Calculations on SrSe3 (space group P-421m) (on the lattice of SrS3) with hybrid DFT (HSE06) yield a computed E$_{gap}$ of 1.8 eV.

With TM, we obtain for AgAlGeS$_4$ (space group I$\bar{4}$, No. 82) a computed E$_{gap}$ of 2.2 eV.

In the lab, unstrained La2O3 (P-3m1) shows a band gap of 6.0 eV. With DD-RSH-CAM, we obtain for hexagonal La$_2$O$_3$ (space group P$\bar{3}$m1, No. 164) (+2% uniaxial strain along [1-100]) a computed E$_{gap}$ of 6.2 eV.

With hybrid DFT (HSE06), we obtain for CrNi$_4$ (space group I4/m, No. 87) a computed E$_{gap}$ of 0.0 eV.

Calculations on ordered Hf$_{0.2}$Zr$_{0.8}$S$_{0.6}$Se$_{1.4}$ (space group P3m1, No. 156) (+3% uniaxial strain along [11-20], other dimensions held) with HSE06+D3(BJ) yield a computed E$_{gap}$ of 1.1 eV.

Calculations on Zr$_3$BN (space group R32, No. 155) with hybrid DFT (HSE06) yield a computed E$_{gap}$ of 0.0 eV.

Calculations on InBN2 (space group P-4m2) (-1.5% uniaxial strain along [001]) with WC yield a computed E$_{gap}$ of 0.9 eV.

With DFT (PBEsol), we obtain for IrPdSi$_2$ (space group Pmn2$_1$, No. 31) a computed E$_{gap}$ of 0.0 eV.

When Sr2SnO4 (Cmce) is measured, the optical gap is 4.6 eV (roughly, at an unstated temperature, by optical absorption). With TASK, we obtain for Sr2SnO4 (space group Cmce) a computed E$_{gap}$ of 4.6 eV.

With hybrid DFT (HSE06), we obtain for VW$_2$Mo$_5$ (space group I4/mmm, No. 139) a computed E$_{gap}$ of 0.0 eV.

Calculations on K$_5$AgO$_2$S (space group P4/mmm, No. 123) (on the lattice of K5AuO2S) with hybrid DFT (HSE06) yield a computed E$_{gap}$ of 2.9 eV.

Calculations on Fe$_2$AlSi (space group P4/mmm, No. 123) with hybrid DFT (HSE06) yield a computed E$_{gap}$ of 0.0 eV.

As measured, AgAlS2 (I-42d) has a band gap of 3.13 eV (single crystal, room-temperature gap). Calculations on AgAlS2 (space group P3m1) with hybrid DFT (HSE06) yield a computed E$_{gap}$ of 2.8 eV.

Calculations on Ba2TaSnO6 (space group P4/mmm) (at 4 GPa) with HSE03 yield a computed E$_{gap}$ of 0.0 eV.

With hybrid DFT (HSE06), we obtain for ordered Ag$_2$SnSe$_{1.5}$S$_{0.5}$Te (space group P1, No. 1) a computed E$_{gap}$ of 0.9 eV.

With LAK, we obtain for CuSc$_3$N$_2$S$_2$ (space group P$\bar{4}$m2, No. 115) a computed E$_{gap}$ of 1.2 eV.

Calculations on Ru$_5$Al$_3$ (space group P$\bar{6}$m2, No. 187) with PBEsol+SOC yield a computed E$_{gap}$ of 0.0 eV.

With DFT (PBEsol), we obtain for FrAgS (space group Cmcm, No. 63) a computed E$_{gap}$ of 1.7 eV.

Calculations on ordered Al$_{0.5}$Ga$_{0.5}$N (space group P3m1, No. 156) (2 + 2 superlattice) with hybrid DFT (HSE06) yield a computed E$_{gap}$ of 4.1 eV.

Measurements on Co2MnGa (Fm-3m) find a band gap of 0 eV (L2_1 full Heusler, metallic, no gap). Calculations on Heusler Co$_2$MnGa (space group Fm$\bar{3}$m, No. 225) with HISS yield a computed E$_{gap}$ of 0.0 eV.

Calculations on CoPdGe$_4$ (space group R$\bar{3}$m, No. 166) (-1% biaxial strain in the (0001) plane) with hybrid DFT (HSE06) yield a computed E$_{gap}$ of 0.0 eV.

With DFT (LDA), we obtain for Nb$_2$SiC (space group P6$_3$/mmc, No. 194) (on the lattice of Nb2GaC) a computed E$_{gap}$ of 0.0 eV.

With MGGAC, we obtain for Sn9Si (space group R3m) a computed E$_{gap}$ of 0.0 eV.

Calculations on TiAlGe (space group P$\bar{6}$2m, No. 189) with DFT (PBEsol) yield a computed E$_{gap}$ of 0.0 eV.